DFT results

With hybrid DFT (HSE06), we obtain for ordered Sr0.5Ca0.5O (R-3m, #166) an E_f of -2.85 eV atom⁻¹.
Calculations on HfW2O8 (C2/m) with G0W0 with spin-orbit coupling yield a calculated bandgap energy of 5.44 eV.
With the study of a defect (r²SCAN, against HSE06's band edges), we obtain for the zinc interstitial in Sr4Sn4O11 (P1, #1) a defect formation energy (DFE) with EF at the center of the band gap, under defect-favoring growth conditions of 3.23 eV and a midgap interstitial formation energy E_form relative to the elemental phase of 3.12 eV.
With hybrid DFT (HSE06), we obtain for Ag2Se (Pnma, #62) a calculated bandgap energy of 0.18 eV. Experimentally, Ag2Se (P212121) has a band gap of 0.2 eV (polycrystal).
With DFT (r2SCAN), we obtain for LaAu2Al2(0 0 1) surface (P4/nmm, #129) a surface energy of 1.36 J/m^2.
With DFT (r2SCAN), we obtain for Ni2TiGe (Fm-3m, #225) an E_f of -0.50 eV atom⁻¹.
With HSE06+D3, we obtain for NbMo7F48 (Immm, #71) an E_f of -2.44 eV atom⁻¹.
Calculations on La2MgHfO6 (P21/c, #14) with an estimate of Ce³⁺'s light (r²SCAN+U ΔSCF and a learned potential's force constants) yield an estimated Stokes shift of the Ce³⁺ emission of 0.64 eV and an est. emission FWHM per band (Ce³⁺ doublet, 300 K) of 314 meV.
Calculations on Cs2UO4 (I4/mmm, #139) with DFT (r2SCAN) yield an E_f of -2.84 eV atom⁻¹. In the lab, it shows a formation enthalpy of -1928 kJ/mol (298.15 K).
Calculations on BaVTeO6 (P-31c) with r²SCAN+U yield a G of 41 GPa and a Young's modulus of 108 GPa.
Calculations on Sr4Hg3Sb(1 1 4) surface (I4/mmm, #139) with DFT (r2SCAN) yield a surface energy of 0.55 J/m^2.
With DFT (r2SCAN), we obtain for Ti11ReB24(10-11) surface (R-3m, #166) a surface energy of 2.91 J/m^2.
Calculations on YBi7V24O72 (C2, #5) with hybrid DFT (HSE06) yield a calculated bandgap energy of 3.94 eV.
With DFT (r2SCAN), we obtain for Tl2Cu2Hf3Se8 (C2/m, #12) an E_f of -1.12 eV atom⁻¹.
Calculations on CsAg3Se2 (C2/m, #12) with DFT (r2SCAN) yield an E_f of -0.54 eV atom⁻¹.
With r²SCAN+rVV10, we obtain for MgZrN2 (I41/amd, #141) an elongation of the Wulff shape of 1, an equilibrium crystal shape (ECS) flatness of 1.007, a surface area fraction of the dominant form on the equilibrium crystal shape of 39 %, a Wulff-averaged surface energy of 1.58 J/m^2, a formation energy of a 5 nm nanoparticle of -1.514 eV atom⁻¹ and a Wulff shape sphericity Ψ of 0.85.
With DFT (r2SCAN), we obtain for the (02-21) surface of NiAgSn2 (P-3m1) (no spin) a surface energy of 1.01 J/m^2.
With r²SCAN+D4, we obtain for BiAsS3 (Pnma) a V/N of 23.9 Å3/atom.
With DFT (r2SCAN), we obtain for NiSn (P63/mmc, #194) a G of 54 GPa and a Young's modulus of 143 GPa.
With DFT (PBEsol), we obtain for LaPdIn5 (P4/mmm, #123) a bulk modulus K of 70 GPa.
With DFT (r2SCAN), we obtain for wurtz-kesterite Cu2ZnGeS4 a V/N of 18.6 Å3/atom.
With DFT (r2SCAN), we obtain for Ag16Cd7ZrSi8O32 (P1, #1) a density ρ of 6.31 g/cm³, an energy relative to competing phases of 106 meV atom⁻¹, an atomization energy per atom of 4.49 eV atom⁻¹ and a N(EF) of 0.04 per eV per atom.
With r²SCAN+rVV10, we obtain for RhGe7Te16 (C2, #5) a calculated bandgap energy of 0.00 eV.
With hybrid DFT (HSE06), we obtain for SrIn2As2 (P63/mmc) a V/N of 28.5 Å3/atom.